Computed values

At the r²SCAN level, Sr₂WO₅ (#15) shows a calculated energy gap of 2.86 eV. As measured, Sr2WO5 (Pna21) has a band gap of 4.0 eV (powder, UV-vis diffuse reflectance). At the rVV10 level, GaCl3 (P-1) (at 3 GPa) shows a lowest optical-branch frequency at the BZ center (negative for an imaginary mode) of 37.42 1/cm. At the r²SCAN level, Pt₄Pd₃In (#139) (fixed Pt₄Pd₃Al cell) shows a calculated energy gap of 0.00 eV. According to PET-OMAD-S (machine-learned potential), NaLiBe2As2 (P-3m1) has a mean atomic volume of 16.7 Å³ per atom. According to GGA-PBEsol, Sr₃BAsO₃ (#194) has an average electron effective mass of 0.25 m₀. According to GGA-PBEsol, Cs₃WO₃F₃ (#146) has a bulk modulus B of 31 GPa. According to GGA-PBEsol, LiTa₃O₈ (#8) (remark: doubtful) has an average electron effective mass of 1.93 m₀. According to r²SCAN, Mn₂InSbO₆ (#146) (fixed Mg₂InSbO₆ cell) has a mean NN distance of 1.994 Å and an avg. NN distance at the Mn site (6 neighbors) of 2.173 Å. According to GGA-PBEsol, K₃ScCl₆ (#148) (remark: doubtful) has an average electron effective mass of 5.37 m₀. At the r²SCAN level, Ti₃W (#71) shows a density of 8.129 g/cm^3, a mean NN distance of 2.660 Å, a cell parameter a of 3.213 Å, a b of 4.557 Å, a lattice parameter c of 9.138 Å and an avg. NN distance at the Ti site (14 neighbors) of 2.986 Å. At the HSE level, LuGeBi (#63) shows a formation energy from the elements of -0.51 eV per atom. At the r²SCAN level, Ru₃Al₅ (#187) (remark: doubtful) shows a DOS near E_F (about ±0.2 eV) of 0.436 states/eV per atom. According to GGA-PBEsol, WPt₃In₂ (#123) (fixed WNi₃In₂ cell) (remark: without LO-TO splitting) has a highest phonon wavenumber at q = 0 (without LO–TO splitting) of 241 1/cm. According to GGA-PBEsol, FrKAg2Te2 (P-3m1) has a bulk modulus B of 27 GPa. According to HSE06+D3(BJ), titanium ditelluride (#8) has a mean atomic volume of 25.2 Å³ per atom. Experimentally, TiTe2 (P-3m1) has a volume of 26.76 Å³/atom (diffraction). At the MACE-MPA-0 (machine-learned potential) level, In2SnGeAs2 (P1) shows a lowest optical-branch frequency at the BZ center (negative for an imaginary mode) of 32.82 1/cm. According to GGA-PBEsol, KRbMg₃GeP₄ (#3) (+2.4% strain along the [001] axis, no transverse cell relaxation) (remark: without LO-TO splitting) has a highest phonon wavenumber at q = 0 (without LO–TO splitting) of 372 1/cm. According to HSE, Zn3Cd (R-3m) (remark: doubtful: it includes the strain energy of another functional's geometry) has a formation energy from the elements of 0.08 eV per atom. At the rVV10 level, SnPt₂Se₆ (#164) (under an applied pressure of 8 GPa) shows a lowest optical-branch frequency at the BZ center (negative for an imaginary mode) of 43.85 1/cm. At the WC level, strontium disilicide (#164) shows a DOS near E_F (about ±0.4 eV) of 0.234 states/eV per atom. According to optB88-vdW, KAsF6 (R-3) (on the lattice of KPF6) has a calculated min. direct gap of 5.092 eV. According to GGA-PBEsol, CsNa₂CuO₂ (#139) (remark: doubtful) has a hole effective mass m_h* harmonically averaged over directions of 2.741 m₀. According to PET-OMat-S+D3(BJ) (machine-learned potential), LiGaGe-type lithium zinc antimonide has a formation energy from the elements of -0.37 eV per atom. According to r²SCAN, LaAuSn (#216) has a Voigt–Reuss–Hill shear modulus of 30.49 GPa, a Hill-averaged Young's modulus of 80.61 GPa, an elastic modulus C11 of 127.9 GPa, an elastic modulus C12 of 49.14 GPa and an elastic modulus C44 of 25.69 GPa. According to PBE0+SOC, InAl₄SbAs₄ (#44) has a calculated energy gap of 2.14 eV. At the HSE level, In₃Al₂As₅ (#119) (fixed In₃Al₂P₅ cell) shows a mean NN distance of 2.465 Å and an avg. NN distance at the As site (4 neighbors) of 2.482 Å. According to HSE, AgCd₂InS₄ (#121) (under an applied pressure of 1.5 GPa) has a calculated min. direct gap of 1.799 eV. At the WC level, Ba₂AgP (#160) shows a mean atomic volume of 36.2 Å³ per atom. At the GGA-PBEsol level, Al3As2Sb (Imm2) (remark: doubtful) shows a ⟨ε_∞⟩ of 10.59, a mean κ_lat (T = 300 K) of 34.70 W/m·K, a direction-averaged lattice contribution to the thermal conductivity at 300 K with every element isotopically pure of 35.17 W/m·K and a mean long-wavelength refractive index of 3.254. At the HSE level, Rb₂HfCl₄Br₂ (#139) shows a formation energy from the elements of -2.05 eV per atom. At the GFN1-xTB (tight binding) level, SnSi3 (Cm) (-1.5% biaxial strain in the (001) plane) shows a lowest optical-branch frequency at the BZ center (negative for an imaginary mode) of 32.36 1/cm. At the r²SCAN level, InPS₂Se₂ (#1) shows a cell parameter a of 5.901 Å, a b of 5.902 Å, a lattice parameter c of 6.154 Å, a density of 3.773 g/cm^3 and a mean NN distance of 2.182 Å.